Computed values

ordered Mg0.75Zn0.25O (No. 123) by DFT-PBEsol -> lattice constant a 2.991 Å, lattice constant c 8.447 Å, density 4.445 g/cm³, mean distance to the nearest neighbour 2.102 Å, shortest distance from Zn to another atom 2.115 Å
Cu3Ni3In2Sb2 (No. 25) by LAK (remark: doubtful: it includes the strain energy of another functional's geometry) -> formation energy 0.1 eV/atom
hexagonal InN by DFT-PBE (remark: without LO-TO splitting) -> highest zone-center phonon 540 cm-1 [measured: InN (F-43m): highest zone-centre phonon = 457 cm⁻¹ (film, Raman scattering)]
RuWMo2 (No. 225), on the lattice of NbWMo2 by DFT-PBE -> bulk modulus 215 GPa
SnO, sheet, +4% uniaxial strain in its plane, at right angles to a shortest lattice vector by WC -> electron effective mass 0.44 m_e
Ba2MnNiO6 (P4/mmm), -1% uniaxial strain along [110] by DFT-PBE -> density of states within about 0.2 eV of the Fermi level 0.933 states/eV per atom, spin polarisation near the Fermi level 0.12 %, largest spin moment on one atom 2.349 μB, energy relative to the unstrained cell 0.779 meV/atom, uniaxial stress, positive in tension -2.001 GPa
VN (No. 129) by DFT-PBE -> formation energy -1.0 eV/atom [measured: VN (Fm-3m): formation enthalpy = -52 kcal/mol (298 K)]
ordered VSSe0.5Te0.5 (No. 156) by DFT-r2SCAN -> density of states within about 0.4 eV of the Fermi level 0.338 states/eV per atom, spin polarisation near the Fermi level -30.77 %, largest spin moment on one atom 0.999 μB